Li2NaAgS2 in P-4m2 was studied in PBE0@PBE, where its computed energy band gap equals 3.37 eV.
The (001) surface of ScAlN2 in I41/amd (8.4 Å film) was studied in RPBE, where its computed energy band gap equals 1.39 eV.
Within GGA-PBE, CdZn2Se3 in P3m1 is found to have a computed energy band gap of 0.69 eV.
Within HSE06@PBE, B3 BeTe is found to have a computed energy band gap of 2.52 eV. In the lab, it shows a band gap of 2.7 eV (zincblende).
zircon-type YVO4 was studied in HSEsol, where its computed energy band gap equals 4.41 eV. Experimentally, it has a band gap of 3.8 eV.
beta-TaNO in P2_1/c was studied in DFT-LDA, where its computed energy band gap equals 1.80 eV. When it is measured, the band gap is 2.25 eV (powder, optical).
Within LAK, ordered Sn0.125Si0.375Ge0.5 in P-43m is found to have a computed energy band gap of 0.85 eV.
Within GGA-PBE, the (100) surface of SrCa2MgPb2 in Pmn21 (7.6 Å film) (remark: doubtful: the gap is so narrow that the bands may be crossed or inverted) is found to have a computed energy band gap of 0.04 eV.
Within HSE06@PBE, the (110) surface of MgTe in F-43m (6.9 Å film) is found to have a computed energy band gap of 3.06 eV. Experiment gives bulk MgTe (F-43m) a band gap of 3.6 eV.
Within HSE06@PBE, orthorhombic ZnGeN2 in Pna2_1 is found to have a computed energy band gap of 3.00 eV. Experiment gives it a band gap of 3.2 eV (powder, diffuse reflectance at room temperature).
Within HSE, zincblende BP in F-43m is found to have a computed energy band gap of 2.11 eV. When BP (F-43m) is measured, the band gap is 2.0 eV (300 K).
Within HSE, CsRbNi2Cl6 in P-6m2 is found to have a computed energy band gap of 4.08 eV.
The (100) surface of SrZnNF in P4/nmm (3.7 Å film) was studied in HSE06@PBE, where its computed energy band gap equals 2.00 eV.
ZrSiO4 in I4_1/amd was studied in HSE, where its computed energy band gap equals 6.68 eV. In experiments on it, the band gap is 6.5 eV (body-centred tetragonal, approximate experimental value).
Within GGA-PBEsol, a two-dimensional crystal of 6H-CdI2 in P-3m1 (2 layers) is found to have a computed energy band gap of 2.25 eV. When bulk CdI2 (phase not stated) is measured, the band gap is 3.48 eV.
the SiO2(010) surface in Pna2_1 (7.0 Å film) was studied in r²SCAN, where its computed energy band gap equals 4.24 eV. When bulk SiO2 (amorphous, fused silica) is measured, the band gap is 9.0 eV (298 K).